First-principles data

Sr2AlNbO6 (P4/mmm) by DFT (r2SCAN) (remark: doubtful) => mean electron effective mass 0.43 m_e
Zr$_{2}$Fe$_{3}$Ge (P6$_{3}$/mmc), spins ferromagnetic by DFT-PBE => density of states within about 0.4 eV of the Fermi level 0.654 states/eV per atom, spin polarisation near the Fermi level -8.82 %, largest spin moment on one atom 1.702 μB
SnSiGe2 (P3m1), -2% biaxial strain in the (0001) plane by DFT-PBE => strain normal to the (0001) plane 0.806 %
ZrHf$_{3}$Si$_{4}$ (Cmc2$_{1}$), Cmc21 order with 40% unlike pairs by MACE-MPA-0 (machine-learned potential) => volume 17.2 Å³/atom
SnCdTiTe$_{4}$ (R3m) by rVV10 => density of states within about 0.2 eV of the Fermi level 0.503 states/eV per atom, spin polarisation near the Fermi level 58.36 %, largest spin moment on one atom 0.413 μB
Ag$_{3}$Al (Pmmn) by EAM (force field) => volume 17.1 Å³/atom
SnSSe, free-standing 2D crystal by hybrid DFT (HSE06) (remark: doubtful) => ionization energy 6.94 eV
2H delafossite copper(I) gallium oxide, +2% biaxial strain in the (0001) plane by AM05 => calculated band gap 0.85 eV; vs lab value: unstrained CuGaO2 (phase not stated): optical gap = 3.6 eV (direct absorption edge, at F and L points)
SmY2O4Cl (P4/mmm), at 3 GPa by DFT-PBE => density of states within about 0.2 eV of the Fermi level 0.591 states/eV per atom, spin polarisation near the Fermi level 99.90 %, largest spin moment on one atom 4.963 μB
NiMn2Se4 (Fd-3m) by SevenNet-l3i5 (machine-learned potential) => lowest optical phonon at the zone centre (negative if imaginary) 88.73 cm⁻¹
indium triiodide, free-standing 2D crystal by DFT-PBEsol => lowest optical phonon at the zone centre (negative if imaginary) 36.78 cm⁻¹
MgPbS$_{2}$ (R3m) by DFT-PBEsol => hole mass (harmonic mean over directions) 0.726 m_e
SnGeS$_{4}$, free-standing 2D crystal, +2% uniaxial strain in its plane, at right angles to a shortest lattice vector by WC => electron affinity 5.98 eV
ScMo$_{2}$Cr (P2/m), -2% biaxial strain in the (100) plane by MACE-MPA-0 (machine-learned potential) => volume 15.4 Å³/atom
α-germanium(II) telluride, +1.5% biaxial strain in the (0001) plane by WC => energy relative to the unstrained cell 3.720 meV/atom, mean in-plane stress, positive in tension 1.414 GPa
TiPdSi$_{2}$ (Pmn2$_{1}$), +1% uniaxial strain along [001] by DFT-PBEsol => lattice constant a 3.902 Å, lattice constant b 5.701 Å, lattice constant c 5.092 Å, density 6.170 g/cm³, mean distance to the nearest neighbour 2.525 Å, shortest distance from Si to its first shell of neighbours 2.504 Å
gamma-phosphorus(V) nitride, at 4 GPa by rev-vdW-DF2 => volume 9.1 Å³/atom; vs lab value: P3N5 (Imm2) at ambient pressure: volume = 9.25 Å³/atom (diffraction)
zinc metasilicate (C2/m), -1.5% uniaxial strain along [010] by GLLB-SC (remark: doubtful) => hole mass (harmonic mean over directions) 1.341 m_e
Ga3PAs2 (Imm2), -0.75% uniaxial strain along [001] by DFT-PBE => energy relative to the unstrained cell 0.321 meV/atom, uniaxial stress, positive in tension -0.602 GPa
In$_{4}$GaAlAs$_{6}$ (P3m1) by PET-OMAD-S (machine-learned potential) => shear modulus (Hill average) 27.26 GPa, Young's modulus (Hill average) 70.40 GPa, elastic constant C11 98.05 GPa, elastic constant C12 37.80 GPa, elastic constant C13 31.49 GPa, elastic constant C33 107.9 GPa
silver(I) nitrite (Imm2), +2.4% uniaxial strain along [100], other dimensions held by PET-MAD-S 1.6+D3(BJ) (machine-learned potential) => lowest optical phonon at the zone centre (negative if imaginary) 57.13 cm⁻¹
RbAu3Se2 (P-3m1) by PET-OMat-S (machine-learned potential) => volume 32.2 Å³/atom; vs lab value: volume = 28.17 Å³/atom (diffraction)
Nb2W3 (I4/mmm) by PET-MAD-S 1.6 (machine-learned potential) => formation energy -0.02 eV/atom
MoTi$_{2}$VO$_{8}$ (Cmm2) by rSCAN => density of states within about 0.4 eV of the Fermi level 0.267 states/eV per atom, spin polarisation near the Fermi level 95.30 %, largest spin moment on one atom 1.507 μB